Formula, Space group, Case, Method, Remark, Result, experiment
PdCr2Te4 (palladium chromium telluride), "I41/amd, tetragonal", -, HSE03, -, largest spin moment on one atom 3.398 μB, -
As2CuMg2O8, "P-1, triclinic", "(0 0 1) surface plane, 18.6 Å film", HSE06, -, largest spin moment on one atom 0.769 μB, -
Ge2O6Zr, "C2/c, monoclinic", "Sc_Zr, 1 in 4", r²SCAN, doubtful: the cell may not be fully relaxed, largest spin moment on one atom 0.255 μB, -
intermetallic Fe3CoNi12, "Amm2, orthorhombic", -, HSE06, -, largest spin moment on one atom 3.493 μB, -
CrAlSe3 (chromium aluminum selenide), "Cmc21, orthorhombic", "nanosheet, 1 layer", MVS, -, largest spin moment on one atom 3.244 μB, -
Ba2LaRuO6 (barium lanthanum ruthenium oxide), "P-1, triclinic", -, MVS, not the ground state, largest spin moment on one atom 2.200 μB, "ordered moment = 1.96 μB (powder, for Ru, neutron diffraction)"
Eu2S4Si, "P21/m, monoclinic", -, PBEsol+SOC, doubtful, "largest spin moment on one atom 6.607 μB; largest orbital moment on one atom, in size 0.191 μB", -
Cs4RhO4 (cesium rhodium oxide), "I4/m, tetragonal", "(1 0 0) surface plane, 17.2 Å film", sX-LDA, not the ground state, largest spin moment on one atom 1.824 μB, -
KLaTi2O6 (potassium lanthanum titanium oxide), "P4/mmm, tetragonal", "Sb_Ti, 1 in 8", PBEsol, doubtful, largest spin moment on one atom 0.091 μB, -
PbCuF4 (lead copper fluoride), "C2/m, monoclinic", "(0 1 0) surface plane, 11.5 Å film", PBEsol, -, largest spin moment on one atom 0.682 μB, -
BaReF6 (barium rhenium fluoride), "R-3m, rhombohedral", -, r²SCAN, -, largest spin moment on one atom 1.768 μB, -
2H-CuO2Sc, "P63/mmc, hexagonal", "Ir_Cu, 1 in 8", DD-r²SCANH, "doubtful: differences from other cells or methods may come from unequal k-meshes, smearings or other settings", largest spin moment on one atom 1.206 μB, -
HfVO4 (hafnium vanadium oxide), "C2/m, monoclinic", -, PBEsol, -, largest spin moment on one atom 0.754 μB, -
perovskite FeO3Sr, -, -, BLYP, -, largest spin moment on one atom 2.894 μB, "ordered moment = 2.7 μB (cubic perovskite, for Fe, 77 K, stoichiometric, helical order)"
VH4O2I2, C2/m, -, AM05, -, largest spin moment on one atom 2.749 μB, -
UOS, P4/nmm, -, SCAN+rVV10, -, largest spin moment on one atom 2.053 μB, "ordered moment = 2 μB (PbFCl type, for U)"